Simulation summary

crystal, symmetry, system, method, remark, result, experiment
Au5Ti, P-62m, -, OFR2, -, V/N 17 Å³/atom, -
C2SV4Zn, P-6m2, -, r2SCAN+SOC, -, D(E) averaged from about 0.2 eV below to about 0.2 eV above EF 0.674 states/eV per atom, -
AgAsCl6Rb2, Fm-3m, constrained to the Rb2ScAgCl6 lattice, CHGNet 0.3.0 (machine-learned potential), -, lowest optical phonon frequency at Γ (imaginary shown as negative) 15.60 cm⁻¹, -
alpha-quartz SiO2, P3221, -, PET-MAD-S 1.6 (machine-learned potential), -, "mean κ_lat (T = 300 K) 6.502 W/(m K); κ_lat ⊥ c at room temperature 4.895 W/(m K); κL along the c axis at room temperature 9.716 W/(m K); mean phonon thermal conductivity κph at room temperature, excluding phonon-isotope scattering 6.517 W/(m K)", "thermal conductivity 7.6 W/(m K) (low-quartz, 298 K, average over crystal directions), thermal conductivity 6.23 W/(m K) (α-quartz, single crystal, in the basal plane, 323 K), thermal conductivity 10.4 W/(m K) (low quartz, single crystal, along c, 298 K)"
CaO8SZr2, Cmmm, -, MS-B86bl, -, heat of formation -2.2 eV atom⁻¹, -
Ga4HfSb4Ta3, I4mm, -, DFT (r2SCAN), -, heat of formation -0.2 eV atom⁻¹, -
FeV5, P4/mmm, -, MACE-MPA-0 (machine-learned potential), -, elastic stiffness c44 63.68 GPa; Poisson's ratio (Hill) 0.346; longitudinal sound speed in the polycrystalline material 6.647 km s⁻¹; transverse sound velocity vt of the polycrystalline aggregate 3.226 km s⁻¹; Debye temperature ΘD from the average sound velocity 460.1 K, -
Zn5S2SeTe2, R3m, -, RS-DDH+SOC, -, calculated electronic band gap 1.0 eV, -
S4SeTeY4, C2/m, -, r2SCAN+D3(BJ), -, "orientationally averaged electronic relative permittivity εr,∞ 5.926; orientationally averaged refractive index in the long-wavelength limit 2.434", -
GaAl3NAs3, R3m, -, SevenNet-l3i5 (machine-learned potential), -, V/N 20 Å³/atom, -
InSbV6, Pm-3, -, HSEsol+SOC, -, calculated electronic band gap 0.0 eV, -
PdPt2Si, Fmmm, -, DFT-PBEsol, -, lowest optical phonon frequency at Γ (imaginary shown as negative) -70.38 cm⁻¹, -
BeMgSe6Zn4, P3m1, -, PET-OMat-S (machine-learned potential), -, V/N 23 Å³/atom, -
La2SbTe, R3m, -, DFT (r2SCAN), -, heat of formation -1.6 eV atom⁻¹, -
La2MgO6Ti, C2/m, -, DFT-PBEsol, without LO-TO splitting, highest Γ-point phonon frequency 715 cm⁻¹, "La2MgO6Ti (P21/c): highest zone-centre phonon 722.2 cm⁻¹ (powder, Raman)"
ordered Hf0.5Ti0.5Ru, Fm-3m, -1.2% (001) biaxial strain, DFT-PBEsol, -, lowest optical phonon frequency at Γ (imaginary shown as negative) 184.9 cm⁻¹, -
Ba3Sb4Zn2, C2/m, -, MACE-MPA-0 (machine-learned potential), -, V/N 34 Å³/atom, -
Pt2RuZn, P4/mmm, -, PET-MAD-S 1.6 (machine-learned potential), -, heat of formation -0.1 eV atom⁻¹, -
MoPt6Ti, P4/mmm, -, DFT (LDA), -, D(E) averaged from about 0.2 eV below to about 0.2 eV above EF 1.275 states/eV per atom; maximum local spin moment 0.001 μB, -
Mg2C, Fm-3m, -, AFQMC, -, E_coh 3.408 eV atom⁻¹, -
2H-NbSe2, P63/mmc, +1.5% shear strain between [1-100] and [0001], r2SCAN+D3(BJ), -, average nearest-neighbor distance 2.597 Å; minimum first-shell coordination distance d_min of Se 2.596 Å; longest Se–X distance (X = first-shell neighbor) 2.600 Å, -
CuNbNi6, Cmmm, -2% (001) biaxial strain, DFT (r2SCAN), -, lattice parameter a 4.997 Å; cell parameter along the b axis 6.863 Å; c 5.206 Å; ρ_calc 9.461 g cm⁻³; average nearest-neighbor distance 2.472 Å; minimum first-shell coordination distance d_min of Nb 2.498 Å, -
FrO2Pd, Cmcm, -, DFT-PBEsol, -, D(E) averaged from about 0.4 eV below to about 0.4 eV above EF 0.733 states/eV per atom; highest zone-center phonon frequency of the computed cell 606.0 cm⁻¹, -
Cd3SSe3Sn, R3m, P = 1 GPa, DFT-PBEsol, -, D(E) averaged from about 0.2 eV below to about 0.2 eV above EF 0.132 states/eV per atom, -